First-principles data

Q: What does PBEsol+D3(BJ) give for intermetallic Cu₃Zn₂Al₅ (Cm)?
A: The theoretical band gap is 0.0 eV.

Q: What does PBEsol give for Al₃PAs₂ (P3m1) (at p = 3 GPa)?
A: The lattice parameter along the a axis is 3.919 Å, the c-axis lattice parameter is 9.602 Å, the D_calc is 3.403 g/cc, the mean nearest-neighbour distance is 2.384 Å, the d_min(As–first shell) is 2.413 Å and the largest As–ligand distance in the first coordination shell is 2.428 Å.

Q: What does WC give for PbSiGe₂ (Pmm2) ([100], [001] shear strain component = +6.75%)?
A: The near-Fermi-level density of states (DOS, window half-width ≈ 0.2 eV) is 0.111 states/eV per atom.

Q: What does r2SCAN give for Ru3Ir (Pmm2) (+1.5% biaxial strain in the (010) plane, other dimensions held)?
A: The near-Fermi-level density of states (DOS, window half-width ≈ 0.2 eV) is 0.817 states/eV per atom, the average electron speed at the Fermi level is 5.782 10⁵ m/s, the energy relative to the unstrained structure is 15.01 meV/atom and the mean in-plane normal stress in the tension-positive convention is 11.45 GPa.

Q: What does PBE give for silver nitrate (R3m)?
A: The theoretical band gap is 1.7 eV.

Task: estimate the PBE result for cubic perovskite BaMoO₃ (Pm-3m).
Answer: compression modulus 176 GPa

Q: What does PBE give for CoCu3Al4 (P3m1)?
A: The net magnetization is 0.1 μ_B/atom.

Task: estimate the PBEsol result for marcasite-type RuTe2 (Pnnm) (remark: without LO-TO splitting).
Answer: highest-frequency Γ mode without LO–TO splitting 243 cm⁻¹
In the lab, RuTe2 (Pa-3) shows a highest zone-centre phonon of 247 cm⁻¹ (single crystal, 80 K, far-infrared reflectance peak).